Calculated properties

| compound | symmetry | method | result | experimental value |
|---|---|---|---|---|
| Ag3 Li2 O6 Pu1 | #12 | DFT (r2SCAN) | electron effective mass for density of states calculations 1.5 m_e; effective conduction band density of states (300 K) 4.4e+19 cm^-3; spacing of the two lowest conduction bands in the spin channel of the CBM 0.11 eV; separation between the spin-up and spin-down conduction band minima 0.23 eV; effective hole mass 1.9 m_e; effective hole mass for density of states calculations 5.0 m_e | - |
| Au1 In4 Pt3 Sr2 | #115 | DFT (r2SCAN) | Sr 4d partial density of states at the Fermi level per eV per Sr atom 0.39; Pt 5d partial density of states at the Fermi level per eV per Pt atom 0.24; Au 5d partial density of states at the Fermi level per eV per Au atom 0.081; In 5s partial density of states at the Fermi level per eV per In atom 0.083; In 5p partial density of states at the Fermi level per eV per In atom 0.49 | - |
| Ca1 H9 K1 Re1 | #62 | DFT (r2SCAN) | number of electrons in occupied 3p states per K atom 6.0; occupied K 3p band centre relative to E_F -15.84 eV; number of electrons in occupied 5d states per Re atom 6.1; occupied Re 5d band centre relative to E_F -6.08 eV; number of electrons in occupied 1s states per H atom 1.2; occupied H 1s band centre relative to E_F -6.29 eV | - |
| ordered Ba0.5Sr0.5Mg0.5Zn0.5 | #99 | DFT (r2SCAN) | ΔE_f -0.10 eV per atom | - |
| Cs1 O6 Sb1 Te1 | #74 | DFT (r2SCAN) | Te–O nearest-neighbor distance 1.91 Å; Sb–O nearest-neighbor distance 1.95 Å; Cs–O nearest-neighbor distance 3.09 Å | - |
| Bi3 Rh9 Si2 Y3 | #189 | DFT (r2SCAN) | optical dielectric constant (real part, 633 nm) -0.61; ε″(633 nm) 21 | - |
| As3 Ca1 F15 | #19 | DFT (r2SCAN) | electron effective mass for density of states calculations 4.3 m_e; effective conduction band density of states (300 K) 2.2e+20 cm^-3; energy separation to the next conduction band 0.00 eV; effective hole mass 45 m_e; effective hole mass for density of states calculations 19 m_e; valence band effective density of states N_v at 300 K 2e+21 cm^-3 | - |
| C3H4ON2S | #2 | DFT (r2SCAN) | r²SCAN bandgap excluding SOC 2.95 eV | - |
| La2Ni2Ga3 | C2/m | DFT (r2SCAN) | intraband plasma frequency 3.66 eV; rms electron group velocity at E_F 3.86 ×10⁵ m/s; interconnect figure of merit ρλ 15.4 ×10⁻¹⁶ Ω m²; lowest Drude plasma frequency 3.04 eV; highest plasma frequency ω_p in any direction 4.05 eV; ρλ product along the best axis 13.2 ×10⁻¹⁶ Ω m² | - |
| Al1 Ca6 Zn5 | #65 | DFT (r2SCAN) | bulk modulus B 37 GPa | - |
| CuZr5S10 | P1 | DFT (r2SCAN) | average Bader volume per Cu atom 13.2 Å³; average Bader volume per Zr atom 12.5 Å³; average Bader volume per S atom 27.9 Å³ | - |
| Ca4MgCu | F-43m | DFT (r2SCAN) | intraband plasma frequency 2.54 eV; rms electron group velocity at E_F 2.89 ×10⁵ m/s; interconnect figure of merit ρλ 23.4 ×10⁻¹⁶ Ω m² | - |
| Sr5In5Si | P-6m2 | DFT (r2SCAN) | V_zz(Si) -0.83 ×10²¹ V/m²; asymmetry parameter η of the Si EFG tensor 0.00 | - |
| YMgRu | P21/c | DFT (r2SCAN) | V_zz(Ru) 4.34 ×10²¹ V/m²; asymmetry parameter η of the Ru EFG tensor 0.37; Ru quadrupolar coupling constant C_Q (absolute value) 48.2 MHz; max. NQR freq. (Ru) 14.1 MHz | - |
| Au1 Pt4 Sn3 Sr2 | #115 | DFT (r2SCAN) | density of states at the Fermi level 0.45 per eV per atom | - |
| Ca1 Ge3 Ni1 | #107 | DFT (r2SCAN) | wavelength of the reflectance dip 670 nm; reflectivity at the dip wavelength 52 % | - |
| Ba1 Sr8 | #12 | DFT (r2SCAN) | average Bader volume per Ba atom 53.1 Å³; average Bader volume per Sr atom 57.1 Å³ | - |
| C20H40CuN6O6 | #2 | r2SCAN+rVV10 shifted to the HSE06 gap | refractive index n (λ → ∞) 1.62; optical permittivity ε_opt 2.62; refractive index n (λ = 589 nm) 1.63; Δn(λ → ∞) 0.064; birefringence value (Δn) at λ = 589 nm 0.068; Abbe number 62 | - |
| Li3 Sc3 Te8 Ti1 | #166 | r2SCAN+rVV10 | V_zz(Li) 0.013 ×10²¹ V/m²; asymmetry parameter η of the Li EFG tensor 0.73; Li quadrupolar coupling constant C_Q (absolute value) 0.012 MHz; max. NQR freq. (Li) 0.007 MHz; V_zz(Sc) -0.72 ×10²¹ V/m²; asymmetry parameter η of the Sc EFG tensor 0.19 | - |
| C18H8BrCl2F3N4 | #2 | r2SCAN+rVV10 | C–H nearest-neighbor distance 1.08 Å; C–N nearest-neighbor distance 1.16 Å; C–F nearest-neighbor distance 1.34 Å; shortest N–N distance 1.34 Å; shortest C–C distance 1.38 Å; C–Cl nearest-neighbor distance 1.72 Å | - |
| NiGeAs4 | P21/c | DFT (r2SCAN) | Ni 3d partial density of states at the Fermi level per eV per Ni atom 0.33; Ge 4s partial density of states at the Fermi level per eV per Ge atom 0.075; Ge 4p partial density of states at the Fermi level per eV per Ge atom 0.066; As 4s partial density of states at the Fermi level per eV per As atom 0.028; As 4p partial density of states at the Fermi level per eV per As atom 0.22 | - |
| PmAsO4 | I41/amd | DFT (r2SCAN) | mean Bader effective charge Q_B of Pm 2.33 e; mean Bader effective charge Q_B of As 2.84 e; mean Bader effective charge Q_B of O -1.29 e | - |
| CH9Cl2N5 | #14 | r2SCAN+rVV10 | atomic volume 9.7 Å3/atom | volume = 9.72 Å³/atom (293 K, diffraction) |
| C1 Co2 Sc1 Si1 | #63 | DFT (r2SCAN) | unscreened Drude ħω_p 3.11 eV; smallest eigenvalue of the unscreened plasma frequency tensor 2.77 eV; lowest plasmon frequency 9.07 eV; solar-weighted absorptance of an optically thick sample 49 %; visible transmittance T_vis at a film thickness of 10 nm 24 %; hyperbolic window width 0.00 eV | - |